First-principles data

- Ni5Fe4 (space group I4/m, No. 87), at 5 GPa: DFT-PBEsol volume 10.6 Å³/atom
- B20 CrGe (space group P213), -1.5% uniaxial strain along [111]: DFT-HSE06 volume 13.8 Å³/atom
- spinel Ga2ZnO4, +1.6% uniaxial strain along [001]: PET-OMAD-S (machine-learned potential) volume 10.4 Å³/atom
- USiS (space group P4/nmm), +1.6% biaxial strain in the (001) plane: PBEsol+SOC density of states within about 0.2 eV of the Fermi level 1.686 states/eV per atom, largest spin moment on one atom 1.238 μB, largest orbital moment on one atom, in size 1.609 μB
- ordered Y2Sn2.5Ge0.5 (space group C2/m, No. 12): PET-MAD-S 1.6 (machine-learned potential) (remark: without LO-TO splitting) highest zone-center phonon frequency 191 cm-1
- C12H16CdN2O8 (space group C2/m, No. 12), at 3 GPa: HSE06+D3(BJ) mean electron effective mass 1.69 m_e
- PtTaSe3Te (space group Cm, No. 8), +1% biaxial strain in the (100) plane: r2SCAN+D3(BJ) longest distance from Ta to its first shell of neighbours 3.131 Å, strain normal to the (100) plane -1.009 %
- L10 PdFe, spins parallel: DFT-r2SCAN volume 13.7 Å³/atom
- SnLiRbF6 (space group P312, No. 149): GW (G0W0 from PBEsol) calculated band gap 9.92 eV
- pyrite-type SnO2: LC-ωPBE calculated band gap 8.12 eV; vs measured: SnO2 (phase not stated): band gap = 3.5 eV (before swift heavy ion irradiation)
- Mo2W2SeTe7 (space group Cm, No. 8), +2% biaxial strain in the (100) plane, other dimensions held: r2SCAN+rVV10 energy relative to the unstrained cell 9.905 meV/atom, mean in-plane stress, positive in tension 3.132 GPa
- InNaO2 (space group R-3m, No. 166), -1.6% uniaxial strain along [1-100]: DFT-HSE06 calculated band gap 3.59 eV; vs measured: unstrained InNaO2 (rhombohedral delafossite, R-3m): band gap = 3.9 eV (powder, diffuse reflectance spectroscopy)